Within LDA, WMoS2Te2 (P-6m2) (at a pressure of 6 GPa) is found to have a volume per atom of 18.9 Å^3/atom.
Within CHGNet 0.3.0 (machine-learned potential), L12 FePt3 (Pm-3m) (remark: not the ground state) is found to have a volume per atom of 14.7 Å^3/atom. As measured, FePt3 (Pm-3m) has a volume of 14.42 Å³/atom (diffraction).
Within PET-OMAD-S (machine-learned potential), Sn2GeSi7 (R3m) (-1.5% biaxial strain in the (0001) plane) is found to have a volume per atom of 22.4 Å^3/atom.
iridium (Im-3m) was studied in PET-OMat-S (machine-learned potential), where its volume per atom equals 15.1 Å^3/atom. As measured, Ir (Fm-3m) has a volume of 14.15 Å³/atom (diffraction).